Compound & Symmetry & System & Method & Result & expt. \\
\hline
PdTiSi & Pnma, #62 & Mo dopant on a Ti site, 12.5% Mo & r2SCAN & unit cell dimension a 6.317 Å; lattice parameter b 3.768 Å; unit-cell parameter c 7.373 Å; avg. dopant–NN distance (15 neighbors) 2.930 Å; relative change in volume per atom -0.472 % & - \\
Zn2NiFe & P4/mmm, #123 & Au dopant on a Ni site, 1 in 8 & r2SCAN & unit cell dimension a 2.623 Å; unit-cell parameter c 7.201 Å; avg. dopant–NN distance (12 neighbors) 2.622 Å; relative change in volume per atom 2.209 % & - \\
Al4Mo11Nb & I-42m, #121 & - & r2SCAN & unit cell dimension a 7.022 Å; unit-cell parameter c 9.924 Å & - \\
ZrSn3Se8 & P-1 & Cr substituting for Sn (site 1 of 2), 1 in 6 & r²SCAN+rVV10 & unit cell dimension a 3.800 Å; lattice parameter b 6.642 Å; unit-cell parameter c 12.55 Å; avg. dopant–NN distance (6 neighbors) 2.563 Å; relative change in volume per atom -3.676 % & - \\
tetragonal strontium hafnate & I4/mcm, #140 & - & HSE06 & unit cell dimension a 5.730 Å; unit-cell parameter c 8.255 Å & - \\
KP (potassium monophosphide) & P2_12_12_1, #19 & - & HSE06 & unit cell dimension a 6.020 Å; lattice parameter b 6.587 Å; unit-cell parameter c 11.39 Å & a = 6.016, b = 6.5, c = 11.288 Å (diffraction, on the paper's own axes) \\
Pd6Sc3Lu2Y & Immm, #71 & - & r2SCAN & unit cell dimension a 4.772 Å; lattice parameter b 6.736 Å; unit-cell parameter c 14.32 Å; density ρ 8.745 g/cm³; mean nearest-neighbor separation 2.886 Å; mean bond length at the Lu site for 8-fold coordination 2.904 Å & - \\
SrAl4O7 & C2/c & Ca substituting for Sr, 1 in 4 & HSE06 & unit cell dimension a 13.04 Å; lattice parameter b 8.996 Å; unit-cell parameter c 5.524 Å; avg. dopant–NN distance (7 neighbors) 2.555 Å; relative change in volume per atom -1.197 % & - \\
Cd6SSe5 & P31m & - & HSE06 & unit cell dimension a 7.478 Å; unit-cell parameter c 7.035 Å & - \\
zinc-blende beryllium sulfide & F-43m, #216 & Bi dopant on a Be site, 1 in 16 & r2SCAN & unit cell dimension a 4.976 Å; avg. dopant–NN distance (4 neighbors) 2.651 Å; relative change in volume per atom 6.485 % & - \\
Mo3NbS4Se4 & P-6m2, #187 & I dopant on a Se site (next to 3 Nb), 1 in 16 & r²SCAN+D3(BJ) & unit cell dimension a 3.278 Å; unit-cell parameter c 25.37 Å; avg. dopant–NN distance (3 neighbors) 2.807 Å; relative change in volume per atom 1.164 % & - \\
Al4PAs2Sb & Amm2, #38 & Te dopant on an As site, 1 in 12 & r2SCAN & unit cell dimension a 4.084 Å; lattice parameter b 8.168 Å; unit-cell parameter c 11.54 Å; avg. dopant–NN distance (4 neighbors) 2.719 Å; relative change in volume per atom 1.041 % & - \\
Cu4RhTa & F-43m, #216 & Pd dopant on a Cu site, 6.25% Pd & r2SCAN & unit cell dimension a 6.741 Å; avg. dopant–NN distance (6 neighbors) 2.438 Å; relative change in volume per atom 1.524 % & - \\
BiScSr2O6 & R-3, #148 & - & HSE06 & unit cell dimension a 5.811 Å; unit-cell parameter c 14.07 Å; density ρ 6.356 g/cm³; mean nearest-neighbor separation 2.165 Å; smallest interatomic separation 2.075 Å & - \\
GaPd2Ti2Sb & I-42d, #122 & Nb dopant on a Ti site, 12.5% Nb & r2SCAN & unit cell dimension a 6.076 Å; unit-cell parameter c 12.14 Å; avg. dopant–NN distance (10 neighbors) 2.882 Å; relative change in volume per atom 0.465 % & - \\
ZrOTe & P4/nmm, #129 & I dopant on a Te site, 1 in 8 & r²SCAN+D3(BJ) & unit cell dimension a 3.658 Å; unit-cell parameter c 8.971 Å; avg. dopant–NN distance (12 neighbors) 3.406 Å; relative change in volume per atom 0.919 % & - \\